Calculated properties

| formula | symmetry | case | functional | remark | theoretical band gap [eV] | experiment |
|---|---|---|---|---|---|---|
| CdZnO$_{2}$ | P$\bar{4}$m2, tetragonal | constrained to the MgZnO$_{2}$ lattice | r2SCAN | - | 0.42 | - |
| Ca$_{3}$Ag$_{2}$Zn | P2/m, monoclinic | - | r2SCAN+D3(BJ) | - | 0.00 | - |
| CaAuCuSi$_{2}$ | I$\bar{4}$m2, tetragonal | constrained to the CaNiCuSi$_{2}$ lattice | HSE06 | - | 0.00 | - |
| HfNiSi | P4/nmm, tetragonal | - | HISS | - | 0.00 | - |
| CsCl-type KH | Pm-3m | - | rSCAN | - | 2.67 | - |
| MgCdO$_{2}$ | Pmmn, orthorhombic | - | PBEsol | - | 1.10 | - |
| TlNa₂PSe₄ | I-42m | - | GW (G0W0@r2SCAN) | - | 3.31 | - |
| A15 Fe | Pm-3n | +2.4% biaxial strain in the (001) plane, other dimensions held | PBEsol+DMFT | - | 0.00 | unstrained Fe (Im-3m): band gap = 0 eV (a metal, no gap) |
| Ag$_{4}$BrCl$_{3}$ | Amm2, orthorhombic | - | PBEsol | - | 1.00 | - |
| HfSi$_{2}$ | P6$_{4}$22, hexagonal | constrained to the TaSi$_{2}$ lattice | PBEsol | - | 0.00 | unstrained HfSi2 (Cmcm): band gap = 0 eV (metallic, no gap) |
| wurtzite BP | P63mc | - | LDA | - | 0.79 | BP (F-43m): band gap = 2.0 eV (298 K) |
| SnSi5 | P3m1 | -1.5% biaxial strain in the (0001) plane | SCAN | doubtful: the gap is so narrow that the bands may be crossed or inverted | 0.05 | - |
| Cd$_{2}$Zn$_{3}$Se$_{3}$TeS | Cm, monoclinic | constrained to the Mg$_{2}$Zn$_{3}$Se$_{3}$TeS lattice | HSE06 | - | 1.50 | - |
| Li2O | Pnma | +1% uniaxial strain along [010] | PBEsol | - | 5.57 | unstrained Li2O (Fm-3m): optical gap = 6.6 eV (optical absorption) |
| ordered K₀.₅Rb₁.₅LiBi | #6 | - | PBEsol | - | 0.39 | - |
| stannite Cu2ZnGeS4 | I-42m | - | HSE06 | - | 1.64 | band gap = 2.25 eV (stannite, 300 K, direct) |